Calculated properties

According to MACE-MPA-0 (machine-learned potential), Fe₂Co₄InSb [R3̄m] (remark: without LO-TO splitting) has a highest optical phonon frequency at Γ of 229 cm^-1. According to GFN1-xTB (tight binding), GeSi₇ [Cmm2] (at a pressure of 3 GPa) (remark: without LO-TO splitting) has a highest optical phonon frequency at Γ of 494 cm^-1. At the MACE-MPA-0 (machine-learned potential) level, MgZnO2 [R3m] (remark: without LO-TO splitting) shows a highest optical phonon frequency at Γ of 516 cm^-1. According to r²SCAN, Sc₃BSn [Pm3̄m] (remark: without LO-TO splitting) has a highest optical phonon frequency at Γ of 490 cm^-1. At the PET-MAD-S 1.6 (machine-learned potential) level, GaBNSb [Pmm2] (remark: without LO-TO splitting) shows a highest optical phonon frequency at Γ of 1081 cm^-1. According to SevenNet-l3i5 (machine-learned potential), Cr₃Si [Fm3̄m] (remark: without LO-TO splitting) has a highest optical phonon frequency at Γ of 344 cm^-1. At the PET-OMat-S (machine-learned potential) level, PtNiGe [P63/mmc] (remark: without LO-TO splitting) shows a highest optical phonon frequency at Γ of 240 cm^-1. According to optB88-vdW, ZnIn₅ [R32] (remark: without LO-TO splitting) has a highest optical phonon frequency at Γ of 114 cm^-1. In experiments on NbP (I41md), the highest zone-centre phonon is 391 cm⁻¹ (single crystal, Raman at room temperature). At the GGA-PBEsol level, NbP [P63/mmc] (remark: without LO-TO splitting) shows a highest optical phonon frequency at Γ of 419 cm^-1. At the MACE-MPA-0+D3(BJ) (machine-learned potential) level, SnSiO4 [Cmmm] (at 4 GPa) (remark: without LO-TO splitting) shows a highest optical phonon frequency at Γ of 858 cm^-1. According to PET-OMat-S (machine-learned potential), TaSiC2 [P63mc] (remark: without LO-TO splitting) has a highest optical phonon frequency at Γ of 714 cm^-1. According to SevenNet-0 (machine-learned potential), Sc₃YIn₂Ga₃N₉ [P31m] (remark: without LO-TO splitting) has a highest optical phonon frequency at Γ of 574 cm^-1. According to SevenNet-0 (machine-learned potential), CePbGa₂O₆ [R32] (remark: without LO-TO splitting) has a highest optical phonon frequency at Γ of 644 cm^-1. According to GGA-PBEsol, a 2D sheet of TaWS₄ (strained +4.5% along both in-plane axes) (remark: without LO-TO splitting) has a highest optical phonon frequency at Γ of 390 cm^-1. At the SevenNet-0 (machine-learned potential) level, MgAlCH [P4/mmm] (remark: doubtful: it relaxed to a cell whose proportions differ from the given one's by over 8%; without LO-TO splitting) shows a highest optical phonon frequency at Γ of 1109 cm^-1. According to MACE-MPA-0 (machine-learned potential), WMoN₂ [Pmm2] (remark: without LO-TO splitting) has a highest optical phonon frequency at Γ of 631 cm^-1. According to optB88-vdW, 1T-TaSe₂ (biaxially strained by +2% in the (0001) plane, cell otherwise fixed) (remark: without LO-TO splitting) has a highest optical phonon frequency at Γ of 239 cm^-1. In the lab, PtS2 (P-3m1) shows a highest zone-centre phonon of 343 cm⁻¹ (film, Raman). According to PBE+D3(BJ), PtS₂ [P3̄m1] (remark: without LO-TO splitting) has a highest optical phonon frequency at Γ of 331 cm^-1. At the GGA-PBEsol level, IrCu [P6̄m2] (+0.75% (0001) biaxial strain) (remark: without LO-TO splitting) shows a highest optical phonon frequency at Γ of 250 cm^-1. At the LDA level, SnHgSe₂ [P4̄m2] (remark: without LO-TO splitting) shows a highest optical phonon frequency at Γ of 144 cm^-1. According to PET-MAD-S 1.6 (machine-learned potential), Ru₃Rh [P6̄m2] (-0.5% (0001) biaxial strain) (remark: without LO-TO splitting) has a highest optical phonon frequency at Γ of 239 cm^-1. At the MACE-MPA-0 (machine-learned potential) level, TiRuWN₃ [Pm] (remark: without LO-TO splitting) shows a highest optical phonon frequency at Γ of 508 cm^-1. In experiments on Si0.5Ge0.5 (diamond-type random alloy, Fd-3m), the highest zone-centre phonon is 490 cm⁻¹ (film, 300 K, Raman scattering). At the PET-MAD-S 1.6 (machine-learned potential) level, SiGe [R-3m] (+1% uniaxial strain along [11-20]) (remark: without LO-TO splitting) shows a highest optical phonon frequency at Γ of 486 cm^-1. As measured, unstrained GaAs (F-43m) has a highest zone-centre phonon of 269 cm⁻¹ (far-infrared ellipsometry). At the bond-order (force field) level, cubic GaAs (-1.5% [111] uniaxial strain) (remark: without LO-TO splitting) shows a highest optical phonon frequency at Γ of 308 cm^-1. At the r²SCAN level, Cd₂HgTe₃ [I4̄m2] (biaxially strained by -2.4% in the (001) plane, cell otherwise fixed) (remark: without LO-TO splitting) shows a highest optical phonon frequency at Γ of 159 cm^-1. At the GGA-PBE level, Li₃AuBr₄ [I4/mmm] (remark: without LO-TO splitting) shows a highest optical phonon frequency at Γ of 257 cm^-1. At the GGA-PBE level, cubic CaHfO₃ (remark: without LO-TO splitting) shows a highest optical phonon frequency at Γ of 611 cm^-1. According to PET-OMat-S (machine-learned potential), Fe₃PdNi₂ [C2/m] (remark: without LO-TO splitting) has a highest optical phonon frequency at Γ of 279 cm^-1. According to PET-OMAD-S (machine-learned potential), Ba₄Ta₂O₉ [P6₃/m] (+2.4% (0001) biaxial strain) (remark: without LO-TO splitting) has a highest optical phonon frequency at Γ of 758 cm^-1. As measured, CO2 (alpha-CO2 (cubic), Pa-3) has a highest zone-centre phonon of 2344 cm⁻¹ (film, 65 K, infrared transmission spectroscopy). At the MACE-MPA-0 (machine-learned potential) level, CO2 [P6222] (remark: without LO-TO splitting) shows a highest optical phonon frequency at Γ of 1078 cm^-1. At the GGA-PBEsol level, SnPbSi₆ [R3m] (fixed SnGeSi₆ cell) (remark: without LO-TO splitting) shows a highest optical phonon frequency at Γ of 488 cm^-1. According to GGA-PBE, Sc₃InN₄ [C2/m] (remark: without LO-TO splitting) has a highest optical phonon frequency at Γ of 596 cm^-1.